compound  space group  case  theory  remark  result  observed
Zr4NiGa  I422  -  vdW-DF3-opt2  -  volume 19 Å³/atom  -
Fr2NaGaF6  Fm-3m  -  r²SCAN+D4+SOC  doubtful  hole mass (harmonic mean over directions) 1.601 m_e  -
ilmenite CdSnO3  R-3, no. 148  -  PET-OMAD-S (machine-learned potential)  without LO-TO splitting  highest zone-center phonon frequency 588 cm-1  -
trigonal BaLaSi2Ge2  P-3m1, no. 164  -  r2SCAN  -  density 5.343 g/cm³; mean distance to the nearest neighbour 2.739 Å; lattice constant a 4.177 Å; lattice constant c 9.827 Å; mean distance from the Si site to its 3 nearest neighbours 2.499 Å  -
orthorhombic MgVO3 (magnesium vanadium oxide)  Cmcm, no. 63  -1% uniaxial strain along [001]  SCAN+rVV10  -  net magnetic moment 0.2 μB/atom  -
ScZrRu2  P4/mmm  -  OFR2  -  density of states within about 0.2 eV of the Fermi level 0.378 states/eV per atom; mean Fermi velocity 6.880 10⁵ m/s  -
Hf2RuSi2  Immm  -  SevenNet-0 (machine-learned potential)  -  shear modulus (Hill average) 41.47 GPa; Young's modulus (Hill average) 115.4 GPa; Poisson's ratio (Hill average) 0.392; longitudinal speed of sound in a polycrystal 4.747 km/s; transverse speed of sound in a polycrystal 2.002 km/s; elastic Debye temperature 264.7 K  -
trigonal SrCa2F6 (strontium calcium fluoride)  P-31m, no. 162  -  PET-MAD-S 1.6+D3(BJ) (machine-learned potential)  -  shear modulus (Hill average) 22.32 GPa; Young's modulus (Hill average) 59.05 GPa; elastic constant C11 105.0 GPa; elastic constant C12 56.66 GPa; elastic constant C13 48.87 GPa; elastic constant C33 48.25 GPa  -
HgZn5S4Se2  P3m1  -  Stillinger-Weber (force field)  -  elastic constant C44 26.51 GPa; Poisson's ratio (Hill average) 0.340; longitudinal speed of sound in a polycrystal 4.814 km/s; transverse speed of sound in a polycrystal 2.373 km/s; elastic Debye temperature 284.5 K  -
tetragonal Li2InAlSe4 (lithium indium aluminum selenide)  I-4, no. 82  -  HSE06  -  density 3.959 g/cm³; mean distance to the nearest neighbour 2.462 Å; lattice constant a 5.930 Å; lattice constant c 11.25 Å; mean distance from the Li site to its 4 nearest neighbours 2.558 Å  -
orthorhombic IrGe2 (iridium germanide)  Pnnm, no. 58  -  HSE06  -  volume 17 Å³/atom  -
rhombohedral UCdNAs  R-3m, no. 166  -  TM  -  net magnetic moment 0.3 μB/atom  -
ramsdellite TiO2  -  -1.2% biaxial strain in the (100) plane  r2SCAN  -  lattice constant a 9.502 Å; lattice constant b 2.924 Å; lattice constant c 4.828 Å; density 3.955 g/cm³; mean distance to the nearest neighbour 1.877 Å; shortest distance from O to its first shell of neighbours 1.869 Å  TiO2 (Pnma): a = 9.459, b = 2.958, c = 4.902 Å (diffraction, on the paper's own axes); unstrained TiO2 (TiO2-R (ramsdellite), Pnma): density 3.87 g/cm³
monoclinic Lu4InGaN6 (lutetium indium gallium nitride)  P2/m, no. 10  -  r2SCAN  -  formation energy -1.3 eV/atom  -
tetragonal CdGeAs2  P-4m2, no. 115  -  PBEsol  -  formation energy 0.0 eV/atom  CdGeAs2 (I-42d): formation enthalpy -0.168 eV/atom
NaGdSe2  R-3m  -2.4% biaxial strain in the (0001) plane, other dimensions held  r2SCAN  -  largest spin moment on one atom 7.017 μB; energy relative to the unstrained cell 11.38 meV/atom; mean in-plane stress, positive in tension -3.063 GPa  -
trigonal Mg3CdZn2Se6 (magnesium cadmium zinc selenide)  P3m1, no. 156  -  PBEsol  -  elastic Debye temperature 228.9 K  -
Ti3MoWAl  I4/mmm  -  r²SCAN+SOC  -  density of states within about 0.4 eV of the Fermi level 0.955 states/eV per atom; energy of mixing from Ti3Mo2Al and Ti3W2Al in the P4/mmm structure 2.965 meV/atom  -
tetragonal Y-Ti-Rh compound Y2TiRh3  P4/mmm, no. 123  -  HISS  -  density of states within about 0.2 eV of the Fermi level 0.447 states/eV per atom  -
monoclinic Cu-Al compound CuAl5  C2/m, no. 12  -  MS2  -  density of states within about 0.2 eV of the Fermi level 0.363 states/eV per atom  -
triclinic Cu2InAlS2Se2  P1, no. 1  -  r2SCAN  -  calculated band gap 0.9 eV  -
hexagonal Cs3P (cesium phosphide)  P6/mmm, no. 191  -  r2SCAN  -  formation energy -0.2 eV/atom  -
cubic K2YO6I  Fm-3m, no. 225  +3% biaxial strain in the (001) plane, other dimensions held  HSE06  without LO-TO splitting  highest zone-center phonon frequency 762 cm-1  -
monoclinic Cd2SnO4 (cadmium tin oxide)  C2/m, no. 12  -  SCAN+rVV10  -  calculated band gap 0.9 eV  -